First-principles data

r²SCAN+rVV10 run on SrBiO₃ (space group No. 14) finished: volume = 15.4 Å³ per atom [experiment: volume = 15.38 Å³/atom (diffraction)]
r²SCAN run on LiPt₇ (space group No. 225), (111) surface finished: surface energy = 1.68 J/m²
r²SCAN run on TaVW (space group No. 129) finished: bulk modulus = 231 GPa
r²SCAN run on Mo₂Si (space group No. 140), (312) surface finished: surface energy = 2.56 J/m²
RPBE run on La₄Co₂Sn₅ (space group No. 12), (201̄) surface finished: adsorption energy of H by RPBE = -0.74 eV
r²SCAN0 run on Pd₈Pt₇OsF₄₈ (space group No. 148) finished: volume = 13.1 Å³ per atom
a learned potential (on structures that it relaxed and DFT didn't) run on V3Si2O8 (space group P21/c), ion: Cu, by: interstitial, directions: 1 finished: migration barrier for interstitial Cu along the easiest path, by a learned potential = 3.434 eV
r²SCAN run on Ni₃PdGe₄ (space group No. 11), (210) surface, spin polarisation off finished: work function = 4.92 eV
LDA run on InHf₄N₃ (space group No. 194) finished: bulk modulus = 214 GPa
r²SCAN run on IrCu₃ (space group No. 62), (010) surface finished: adsorption energy of F by r2SCAN = -0.645 eV
r²SCAN run on Ta₆C₃N (space group No. 146) finished: net magnetic moment = 0.00 μB per atom
r²SCAN+rVV10 run on K2NaAu4 (space group R-3m), (0001) surface finished: work function = 1.83 eV